First-principles data

Task: estimate the HSE result for the (112̄0) surface of ilmenite sodium antimonate (5.3-Å-thick slab) (remark: doubtful: the cells may differ in a second way, such as a distortion that only some of them made, so their differences needn't come from the stated change).
Answer: EA 3.96 eV

Q: What does GGA-PBE give for marcasite-type osmium diphosphide?
A: The calculated largest E_g near the Fermi energy is 0.774 eV and the calculated energy separation between the highest filled and lowest empty states is 0.774 eV.
When it is measured, the band gap is 1.2 eV (powder, 300 K, optical reflectance).

Q: What does HSEsol give for spinel MnRh₂O₄ (remark: not the ground state)?
A: The largest atomic spin magnetic moment is 4.056 μ_B.

Q: What does PET-OMAD-S (machine-learned potential) give for tetragonal Pb₅S₄Se (No. 139)?
A: The mean atomic volume is 26.3 Å³/atom.

Q: What does GGA-PBEsol give for vanadium replacing tungsten in trigonal WMoN₂ (No. 164) (on 1 of 9 sublattice sites)?
A: The unit-cell edge length a is 2.823 Å, the unit-cell parameter c is 5.668 Å, the ⟨d⟩ from the doped site to its 6 NNs is 2.122 Å and the relative change in volume per atom is -0.765 %.

Task: estimate the LDA result for the (112̄0) surface of rhombohedral AgGaSbCl (No. 160) (4.4-Å-thick slab).
Answer: E_vac − E_VBM 5.63 eV

Task: estimate the PBE+D4 result for a neutral magnesium-on-zinc antisite defect in monoclinic MgZnCl₄ (No. 10) (cell size N_atoms = 24).
Answer: calculated largest E_g near the Fermi energy 4.607 eV and calculated energy separation between the highest filled and lowest empty states 4.607 eV

Task: estimate the GGA-PBE result for Sn substituting for In (site 1 of 2) in In3GaAl2Sb6 (P-4m2) (1 in 6) (remark: doubtful).
Answer: ΔE_sub 0.64 eV

Task: estimate the GGA-PBEsol result for the (112̄0) surface of α-lithium gallate (5.8-Å-thick slab).
Answer: E_vac − E_VBM 5.94 eV

Q: What does LDA give for TiCu (P4/mmm)?
A: The mean atomic volume is 13.1 Å³/atom.
In the lab, it shows a volume of 14.08 Å³/atom (diffraction).

Task: estimate the GGA-PBEsol result for Mg2ZnCuO4 (Pm).
Answer: calculated bandgap 0.00 eV

Q: What does r²SCAN give for the (100) surface of tetragonal hafnium oxide (9.0-Å-thick slab)?
A: The E_vac − E_VBM is 5.29 eV.

Q: What does LDA give for the (001) surface of rock-salt HfC (Fm-3m) (11.6 Å film)?
A: The electron work function is 4.58 eV.
As measured, HfC (Fm-3m) has a work function of 3.47 eV (298 K).

Q: What does HSE06@PBE give for a nanosheet of rhombohedral BiSbS₃ (No. 160) (2-layer stack) (remark: doubtful)?
A: The E_vac − E_VBM is 6.09 eV.

Task: estimate the PW91 result for a neutral missing bismuth atom in a sheet of BiSbTe₃ (cell size N_atoms = 20) (remark: doubtful: the moment doesn't fit the electron count, so bands are partly filled on this k-mesh).
Answer: total spin magnetic moment of the cell 0.746 μ_B and largest atomic spin magnetic moment 0.055 μ_B

Task: estimate the r²SCAN result for nitrogen replacing oxygen in orthorhombic AgVOSe (No. 25) (25% N doping).
Answer: unit-cell edge length a 3.480 Å, lattice constant b 3.806 Å, unit-cell parameter c 5.563 Å, ⟨d⟩ from the doped site to its 2 NNs 1.843 Å and relative change in volume per atom -0.843 %